Formula; Symmetry; Case; Method; Result; experiment
SbC2N2H5F6; P21/c; -; r2SCAN+rVV10; ΔE_f -1.3 eV atom⁻¹; -
Ti3NbIn2N2 (titanium niobium indium nitride); P3m1; (10-12) slab; r2SCAN; E_surf 1.7 J/m^2; -
6H-BaFeO3; P63/mmc; -; r2SCAN; computed bandgap energy 0.0 eV; -
Ta8Pd40Au16B (tantalum palladium gold boride); Pmmm; ISPIN = 1; r2SCAN; "density 14.46 g/cm3; cohesive energy 4.75 eV atom⁻¹; electronic density of states at the Fermi level N(E_F) 0.421 per eV per atom"; -
Zr6ZnTe2 (zirconium zinc telluride); P-62m; -; r2SCAN, for its lowest face; "specific surface energy 1.34 J/m^2; electron work function 3.56 eV"; -
hexagonal SrMnO3; P63/mmc; -; r2SCAN+U+rVV10; "density 5.49 g/cm3; decomposition energy (negative if stable) -41 meV/atom"; -
La2Si2O7; C2/m; -; r2SCAN+rVV10; ΔE_f -3.5 eV atom⁻¹; -
Sc3AsTe2; C2/m; -; r2SCAN; "density 5.40 g/cm3; decomposition energy (negative if stable) 41 meV/atom; cohesive energy 4.69 eV atom⁻¹; electronic density of states at the Fermi level N(E_F) 0.58 per eV per atom"; -
In2S3; R-3c; -; HSE06; "computed lowest direct bandgap 1.63 eV; computed band gap including spin-orbit coupling 1.40 eV"; "In2S3 (beta, tetragonal, I41/amd): band gap = 2.0 eV (single crystal, optical absorption); In2S3 (β, I41/amd): smallest direct gap = 2.0 eV (300 K, optical)"
Ca2CdSe3 (calcium cadmium selenide); P3m1; -; HSE06; computed bandgap energy 2.4 eV; -
ScFeSi (scandium iron silicide); Pnma; -; PBEsol; atomic volume 14 Å³/atom; -
rhombohedral BiAlO3; R3c; -; a fit to the RPA's screening (on r2SCAN's bands); inverse screening length 1.42 Å⁻¹; -
CaBi2Se4 (calcium bismuth selenide); P2/m; (10-1) slab; r2SCAN; E_surf 0.3 J/m^2; -
Zr6CoAs2 (zirconium cobalt arsenide); P-62m; (10-10) slab, ISPIN = 1; r2SCAN+rVV10; E_surf 1.9 J/m^2; -
ThTc2Si2 (thorium technetium silicide); I4/mmm; (001) slab; RPBE; "DFT (RPBE) adsorption energy for H* -0.23 eV; DFT (RPBE) adsorption energy for S* -1.70 eV; RPBE adsorption energy difference E_ads(H) − E_ads(S) 1.47 eV"; -
Cu2HgSnTeS3; Cm; -; HSE06 with spin-orbit coupling; "valley splitting energy at the top of the valence band with the HSE06 hybrid functional 0.000 meV; difference between the minimum direct gap and the fundamental gap (HSE06+SOC) 0.00 eV"; -
Zr3GeC; Cmcm; -; r2SCAN; atomic volume 18 Å³/atom; -
ScPS4; P-1; -; r2SCAN+rVV10, without spin-orbit coupling, averaged at 300 K, over all directions; mean hole effective mass m_h* 1.49 m₀; -
CuZnAuSnS4; I-4; -; HSE06; computed bandgap energy 0.9 eV; -
wadsleyite (Mg2SiO4); Imma; Ga on Si's site; the study of a defect (r2SCAN, against HSE06's band edges, with one trapped carrier's self-interaction removed); defect formation enthalpy at mid-gap E_F under the growth conditions most favourable to the defect -0.23 eV; -
BaCaV2O7 (barium calcium vanadium oxide); Pnma; -; r2SCAN+U; "elastic shear modulus 23 GPa; tensile modulus 61 GPa"; -
Nb4ZnSi (niobium zinc silicide); P4/mcc; (310) slab; r2SCAN; E_surf 2.5 J/m^2; -
Gd2W3O12; Pbcn; neutral O vacancy, O-rich; r2SCAN; ΔE_f 5.4 eV; -
Cu8Mn7FeO16 (copper manganese iron oxide); P-1; -; r2SCAN+U; B_0 134 GPa; -